First-principles data

Crystal & Symmetry & Case & experiment & Theory & Remark & Result \\
\hline
LiO2Br & P42/ncm & - & - & HSE06+D3(BJ) & - & calculated lowest direct bandgap 2.928 eV \\
Ca4Sb2S & I-42d & - & - & HSE12s & - & calculated lowest direct bandgap 1.703 eV \\
C3H9Br2IO & C2/c & - & - & DFT-r2SCAN & doubtful: the k-points may have missed a band edge, or a crossing of bands & calculated lowest direct bandgap 2.647 eV \\
beta-BiI & C2/m & - & band gap 0.12 eV (at 316 K, by angle-resolved photoemission, on a single crystal) & LDA (VWN) & - & calculated lowest direct bandgap 0.629 eV \\
PbGe3SSe3 & Cm & -0.75% uniaxial strain along [010] & - & HISS & - & calculated lowest direct bandgap 1.111 eV; E_strained − E_unstrained 0.222 meV atom⁻¹; uniaxial stress σ (positive in tension) -0.374 GPa \\
ordered PbS0.2Se0.8 & C2/m & +2% biaxial strain in the (001) plane & - & DFT-PBEsol & - & calculated lowest direct bandgap 0.392 eV \\
ordered Mg0.4Cd0.4Zn0.2S & Imm2 & - & - & DFT-HSE06 & - & calculated lowest direct bandgap 3.112 eV; median optical transition energy 7.543 eV \\
ZnCN2 & R-3m & - & - & vdW-DF3-opt1 & - & calculated lowest direct bandgap 3.209 eV \\
ScSb3Se4Te2 & Cm & - & - & GW (G₀W₀@r²SCAN) & - & calculated lowest direct bandgap 1.180 eV \\
ilmenite-type ZnGeO3 & R-3 & +0.75% shear strain between [0001] and [1-100] & - & DFT-HSE06 & - & calculated lowest direct bandgap 4.601 eV; E_strained − E_unstrained 0.045 meV atom⁻¹; shear component of the stress tensor 0.220 GPa \\
GaAlSe3 & Cmc21 & -1.2% biaxial strain in the (010) plane & - & DFT (LDA) & - & calculated lowest direct bandgap 1.837 eV \\
Ba4SO3 & P-43m & - & - & DFT-r2SCAN & - & calculated lowest direct bandgap 2.696 eV \\